Simulation summary

Within HISS, orthorhombic Bi₂I₄O₁₃ (space group P2₁2₁2₁) (r2SCAN-optimized structure) is found to have a computed electronic band gap of 5.07 eV.
Within PBEsol, triclinic WOF₄ (space group P1̄) (remark: it relaxed far from the starting structure) is found to have a computed electronic band gap of 4.62 eV.
Within HSE06 with spin-orbit coupling, orthorhombic LiGaS₂ (space group Pna2₁) (r2SCAN-optimized structure) is found to have a computed electronic band gap of 4.23 eV. Experiment gives it a band gap of 4.15 eV (orthorhombic Pna21, single crystal, optical absorption).
orthorhombic Sm₄GaSbS₉ (space group Aea2) (r2SCAN-optimized structure) was studied in B3LYP (remark: 4f levels left out), where its computed electronic band gap equals 3.51 eV. In the lab, it shows a band gap of 2.23 eV (orthorhombic).
rutile TiO₂ (space group P4₂/mnm) (r2SCAN-optimized structure) was studied in an optimally tuned hybrid, where its computed electronic band gap equals 3.39 eV. In experiments on it, the band gap is 3.0 eV (rutile).
orthorhombic Na₂Ga₂GeS₆ (space group Fdd2) (r2SCAN-optimized structure) was studied in HSE06, where its computed electronic band gap equals 3.88 eV. Measurements on it find a band gap of 3.1 eV.
calcite-type GaBO₃ (r2SCAN-optimized structure) was studied in PBEsol with ACBN0's U's, where its computed electronic band gap equals 7.17 eV.
monoclinic Pb₂VO₂(SeO₃)₂Cl (space group P2₁) (r2SCAN-optimized structure) was studied in CAM-B3LYP, where its computed electronic band gap equals 5.37 eV. When Pb2VO2(SeO3)2Cl (monoclinic) is measured, the band gap is 2.41 eV.
Within B3LYP, monoclinic MnWO₄ (space group P2/c) (r2SCAN+U relaxed structure) is found to have a computed electronic band gap of 3.53 eV.
orthorhombic BaLa₂In₂S₇ (space group Pbam) (r2SCAN-optimized structure) was studied in CAM-B3LYP, where its computed electronic band gap equals 4.88 eV.
Within HSE06+D3, La4FeSb2S10 (space group Pbcm) is found to have a computed electronic band gap of 2.01 eV. In experiments on La4FeSb2S10 (phase not stated), the optical gap is 1.0 eV.
Within PBE0, Ba2YInSe5 (space group Cmc21) (on the r2SCAN+rVV10 structure) is found to have a computed electronic band gap of 2.69 eV. In the lab, it shows a band gap of 2.31 eV (powder, diffuse reflectance).
orthorhombic NaIn(TeO₃)₂ (space group Pbca) was studied in PBE, where its computed electronic band gap equals 3.01 eV.
CsSc(SeO3)2 (space group Pnma) (on the r2SCAN structure) was studied in HSE06 with spin-orbit coupling, where its computed electronic band gap equals 5.85 eV. In experiments on CsSc(SeO3)2 (Pnma), the optical gap is 5.2 eV (298 K, UV-vis diffuse reflectance).
monoclinic Sn₂P₂Se₆ (space group P2₁/c) (lattice parameters and atomic positions from r2SCAN+rVV10) was studied in HSE06, where its computed electronic band gap equals 1.73 eV. In experiments on Sn2P2Se6 (P21/c), the band gap is 1.73 eV (single crystal).
tetragonal TlS (space group I4/mcm) (lattice parameters and atomic positions from r2SCAN+rVV10) was studied in DD-r2SCANH with spin-orbit coupling, where its computed electronic band gap equals 1.17 eV. Experimentally, it has a band gap of 1.1 eV (single crystal).